Within TM, PbInN (space group P4/nmm) is found to have a volume of 19.7 Å³/atom.
zinc metavanadate (space group Amm2) was studied in DFT-r2SCAN, where its longest distance from V to its first shell of neighbours equals 1.842 Å.
Ni2B (space group P63/mmc) was studied in SCAN, where its density of states within about 0.2 eV of the Fermi level equals 0.595 states/eV per atom.
Within GW (G0W0@HSE06), CaWO4 (space group P2/c) is found to have a computed band gap of 5.84 eV.
BaMg2AgIn (space group I4mm) was studied in DFT-PBEsol, where its elastic constant C33 equals 51.07 GPa, its elastic constant C44 equals 21.38 GPa, its Drude plasma energy (mean over directions) equals 4.832 eV, its Drude plasma energy (in the basal plane) equals 4.939 eV, its Drude plasma energy (along c) equals 4.611 eV and its resistivity times mean free path, ρλ (mean over directions) equals 12.73 10⁻¹⁶ Ω m².
Within r2SCAN+D4, CaInAlTe4 (space group P4/nbm) (remark: doubtful) is found to have a mean electronic relative permittivity of 8.300 and a long-wavelength refractive index (mean over directions) of 2.881.
InVO4 (space group Cmcm) (-0.75% biaxial strain in the (100) plane) was studied in DFT-r2SCAN, where its volume equals 13.4 Å³/atom. In the lab, unstrained InVO4 (Cmcm) shows a volume of 13.53 Å³/atom (diffraction).
Within PET-OMAD-S+D3(BJ) (machine-learned potential), YSI (space group Pmmn) (remark: doubtful: it relaxed to a cell whose proportions differ from the given one's by over 8%) is found to have an energy of formation of -2.06 eV/atom.
Within DFT-PBEsol, K2Na2SiO4 (space group C2/m) (remark: doubtful) is found to have a hole mass (harmonic mean over directions) of 0.839 m_e.
Within r2SCAN+D3(BJ), CaHgAsCl (space group R-3m) (remark: doubtful: the gap is so narrow that the bands may be inverted) is found to have a mean electron mass of 0.08 m_e.
Within r2SCAN+SOC, Ti3WRu4 (space group Pmmm) is found to have an energy of formation of -0.55 eV/atom.
Within DFT-r2SCAN, Zr2ZnC (space group P63/mmc) is found to have an energy of formation of -0.61 eV/atom.